Simulation summary

Task: estimate the PBE result for zirconium titanium hydride (ZrTiH4) in C2/m, no. 12.
Answer: atomic volume 8 A^3/atom

Q: What does rigid-ion Morse (force field) give for O4 Si1 Sn1 in P21, no. 4 (remark: doubtful: it relaxed to a cell whose proportions differ from the given one's by over 8%)?
A: The bulk modulus B is 23 GPa.

Task: estimate the PBE result for rutile TiO2 in P42/mnm.
Answer: polycrystalline shear modulus in the Voigt-Reuss-Hill approximation 109.2 GPa, aggregate Young's modulus Y (VRH) 278.9 GPa, stiffness matrix element C11 258.7 GPa, stiffness matrix element C12 169.7 GPa and stiffness matrix element C13 148.7 GPa
In the lab, it shows a shear modulus of 113.1 GPa (rutile), a Young's modulus of 290 GPa (rutile), a C11 of 280 GPa (rutile, single crystal), a C12 of 177.96 GPa (rutile, single crystal, 298 K) and a C13 of 148 GPa (rutile).

Task: estimate the PET-MAD-S 1.6 (machine-learned potential) result for niobium tantalum silicide (NbTaSi2) in P4/mmm, no. 123.
Answer: stiffness matrix element C44 20.56 GPa, Poisson's ratio νH in the Hill approximation 0.333, longitudinal sound speed in the polycrystalline material 5.276 km s⁻¹, S-wave velocity of the polycrystalline material 2.639 km s⁻¹ and elastic Debye temperature θD 344.8 K

Q: What does PBEsol give for cadmium oxide (CdO) in P42/mnm, no. 136?
A: The atomic volume is 17 A^3/atom.
In experiments on CdO (Fm-3m), the volume is 12.95 Å³/atom (diffraction).

Q: What does LDA give for platinum nickel silicide (PtNi3Si4) in R3, no. 146 (at 12 GPa)?
A: The density of states within about 0.2 eV of the Fermi energy is 0.341 states/eV per atom.

Q: What does r2SCAN give for stannite Cu2CdSnS4 in I-42m (+2.4% biaxial strain in the (001) plane)?
A: The atomic volume is 22 A^3/atom.

Q: What does PBE give for alpha-CuInSe2 (ε_[001] = -2%, uniaxial) (remark: without LO-TO splitting)?
A: The highest Γ-point phonon frequency is 197 cm-1.
When unstrained CuInSe2 (I-42d) is measured, the highest zone-centre phonon is 212 cm⁻¹ (unpolarised far-infrared reflectivity).

Task: estimate the rVV10 result for OsIrS4 in P2/m (at 1.5 GPa).
Answer: atomic volume 18 A^3/atom

Task: estimate the PBE+D3(BJ) result for tantalum tungsten sulfide (TaWS4) in P-6m2, no. 187 (+1% biaxial strain parallel to (0001)).
Answer: atomic volume 18 A^3/atom

Q: What does r2SCAN give for Cu1 O1 Sc1 Se1 in Pmm2, no. 25 (in the ScCuOTe lattice)?
A: The softest optical mode frequency at q = 0 (negative if unstable) is 61.08 cm-1.

Q: What does rVV10 give for a two-dimensional crystal of As3 Bi2 Br3 Ga2?
A: The average nearest-neighbour interatomic distance is 2.586 angstrom, the vertical distance between the top and bottom atoms is 7.995 angstrom, the unit-cell edge length a is 4.065 angstrom, the b is 6.907 angstrom and the mean Ga-site bond distance (CN = 6) is 2.862 angstrom.